Simulation summary

formula, space group, case, method, remark, bulk modulus K [GPa], experiment
ordered Zr0.75Ti0.25Bi, P3m1, -, DFT (PBEsol), -, 89, -
TaRh, Pmma, -, PET-OMAD-S (machine-learned potential), -, 238, -
ScPt5P, P4/mmm, -, HSE06 hybrid DFT, -, 230, -
Sc2In2P3F3, C2, -, PET-MAD-S 1.6 (machine-learned potential), -, 52, -
AsNdSc, I4/mmm, -, SevenNet-l3i5 (machine-learned potential), -, 69, -
As2Cu6Sr, P4/mmm, -, PET-OMAD-S (machine-learned potential), -, 74, -
Au2PbGa2, P63/mmc, -, r2SCAN meta-GGA, -, 75, -
BeCu3O4, P-43m, -, DFT (PBEsol), doubtful: the cell is unstable against strain in DFT, 171, -
Mg6TeSe5, C2/m, -, r2SCAN meta-GGA, -, 62, -
N3TaV2, R32, -, PET-MAD-S 1.6 (machine-learned potential), -, 298, -
MgZrPd2, I4mm, -, EAM (force field), -, 110, -
AlO, Imm2, constrained to the GaO lattice, HSE06 hybrid DFT, -, 90, -
YPdSi, P63/mmc, -, HSE06 hybrid DFT, -, 95, -
CoGa3Ti4, P4/mmm, -, r2SCAN meta-GGA, -, 138, -
KNaNb2Se6, Cmm2, -, DFT (PBEsol), -, 31, -
HfSi3Se8, C2/m, -, SevenNet-l3i5 (machine-learned potential), -, 46, -
PdTa3, Cmcm, -, DFT (PBEsol), -, 214, -
Ag4Zn3, I4/mmm, -, MACE-MPA-0 (machine-learned potential), doubtful: it relaxed to a cell whose proportions differ from the given one's by over 8%, 77, -
GaHf4Ni, P4/mcc, -, SevenNet-0 (machine-learned potential), -, 119, -
CoV15, Cmmm, -, DFT (PBEsol), -, 203, "V0.9375Co0.0625 (alloy, Im-3m): bulk modulus = 173 GPa (ultrasonic pulse-echo)"
Ir7Ta, Fm-3m, -, GFN1-xTB (tight binding), -, 237, -
AuInPdZr, F-43m, -, MACE-MPA-0 (machine-learned potential), -, 121, -
CHf4OSi2, P-3m1, -, SevenNet-0 (machine-learned potential), doubtful: it relaxed to a cell whose proportions differ from the given one's by over 8%, 154, -
Al4GaSiY2, Amm2, -, SevenNet-l3i5 (machine-learned potential), doubtful: it relaxed to a cell whose proportions differ from the given one's by over 8%, 82, -
BeCdHgS3, P3m1, -, DFT (PBEsol), -, 66, -
Ag4Sb, C2/m, -, r2SCAN meta-GGA, -, 87, -
La2Hf2O5Se2, I4/mmm, -, SevenNet-0 (machine-learned potential), -, 91, -
O6Pb2TaZr, Fm-3m, -, SevenNet-l3i5 (machine-learned potential), -, 154, -
Co3Fe2Pt, P-3m1, -, EAM (force field), -, 232, -
AlGaMn2Ni2Ti2, P-4m2, -, DFT (PBEsol), -, 191, -
AlAsSe, P2_1/m, -, r2SCAN+D3(BJ), -, 21, -
H5K2Sc, P4/mmm, -, DFT-LDA, -, 18, -